Calculated properties

| Crystal | Space group | Theory | Result | experiment |
|---|---|---|---|---|
| Bi4GeS7 | P-3m1 | hybrid DFT (HSE06) | calculated smallest direct gap 1.11 eV | - |
| ordered Mg0.2Zn0.8O | P3m1 | hybrid DFT (HSE06) | calculated smallest direct gap 2.71 eV; volumetric mass density 5.10 g cm⁻³; formation energy with respect to competing phases 17 meV atom⁻¹ | Mg0.2Zn0.8O (alloy, Fm-3m): smallest direct gap 4.73 eV (film, abstract says band gap) |
| BiSbSe3 | R3m | HSE06+D3 | calculated smallest direct gap 0.30 eV; calculated Eg (with SOC) 0.19 eV; volumetric mass density 7.16 g cm⁻³; formation energy with respect to competing phases 14 meV atom⁻¹ | - |
| BaW2O9Te | Pnma | HSEsol | calculated smallest direct gap 4.24 eV; calculated Eg (with SOC) 4.08 eV; volumetric mass density 6.87 g cm⁻³; formation energy with respect to competing phases -13 meV atom⁻¹ | - |
| ordered Sn0.5Ge0.5S | Pmc21 | hybrid DFT (HSE06) | calculated smallest direct gap 1.65 eV; calculated Eg (with SOC) 1.24 eV | - |
| beta-Mg2P2O7 | C2/m | hybrid DFT (HSE06) | calculated smallest direct gap 7.80 eV | - |
| AlLa2N3 | C2/c | hybrid DFT (HSE06) | calculated smallest direct gap 2.62 eV; calculated Eg (with SOC) 2.57 eV | - |
| Al2SrSiO3N2 | P212121 | hybrid DFT (HSE06) | calculated smallest direct gap 5.29 eV; calculated Eg (with SOC) 5.29 eV | - |